Computed values

Crystal	Space group	System	Method	Average volume per atom [Å³ per atom]	lab value
ZnV2O6	Amm2	-	DFT-r2SCAN	14.8	ZnV2O6 (C2): volume 11.07 Å³/atom (diffraction)
In3AlAs3Sb	Pmm2	at 0.5 gigapascals	DFT-PBEsol	27.9	-
Ir4NiSi2	R-3m	+1.5% biaxial strain in the (0001) plane	DFT-r2SCAN	13.8	-
Sr2Au4ZnGaIn2	C222	-	HISS	23.4	-
Ta4Nb3	I4/mmm	-	MACE-MPA-0 (machine-learned potential)	18.3	-
ZnSc3Ru2	P4/mmm	-	PET-OMat-S (machine-learned potential)	17.5	-
CoCuSn2	I-4m2	-	DFT-PBEsol	16.4	-
PbZn4S3Se2	C2/m	-	DFT-PBEsol	19.1	-
ordered In0.5Al1.5O3	R-3	-	AM05	10.3	-
PtPdNi2Si2	P4mm	-	DFT-HSE06	12.5	-
Si-III	-	at 4.5 gigapascals	DFT-PBEsol	17.2	Si (Ia-3) at ambient pressure: volume 18.26 Å³/atom (diffraction)
Be3Zn2SeTe4	R3m	-	DFT-r2SCAN	23.8	-
Ti2PdCu	P4/mmm	-	DFT-HSE06	15.0	-
Ga6AlAsSb6	Imm2	under uniaxial strain of -0.5% in the [100] direction	DFT-HSE06	28.0	-
B19 TiPt	Pmma	-	MEAM (force field)	15.8	TiPt (Pm-3m): volume 16.26 Å³/atom (diffraction)
AlB3P2Sb2	Cmm2	-	DFT-PBEsol	16.8	-
SnSi5	P3m1	biaxial ε∥ = -1.5%, (0001) plane	DFT-r2SCAN	21.8	-
ordered W0.5Mo0.5Si2	P4/mmm	-	DFT-HSE06	13.3	-
NiInGe	F-43m	-	optPBE-vdW	18.4	-
LiAlTe2	P3m1	-	DFT-PBEsol	26.0	-
TiW2Co	Imm2	-	DFT-r2SCAN	14.7	-
ZrCo3Si2	P6/mmm	-	HISS	12.3	-
Mg3S2Se	Cc	-	SevenNet-l3i5 (machine-learned potential)	24.3	-
NbAsS	Immm	under uniaxial strain of +1.5% in the [001] direction	DFT-HSE06	17.2	-
Hf3Te2	I4/mmm	-	optB88-vdW	25.2	-
PtPd2	I4/mmm	-	DFT-PBEsol	14.7	-
alpha-Sn	-	-	DFT-PBEsol	35.0	volume 34.19 Å³/atom (diffraction)
WMo7	Cmmm	-	DFT-r2SCAN	15.7	-
LaSc4	I4/mmm	-	PET-OMat-S (machine-learned potential)	27.0	-
MgRh5	R32	at 3 gigapascals	PET-OMAD-S (machine-learned potential)	13.6	-
La2Au	P-3m1	-	DFT-r2SCAN	33.1	-
FeAu3	I4/mmm	-	DFT-HSE06	16.8	-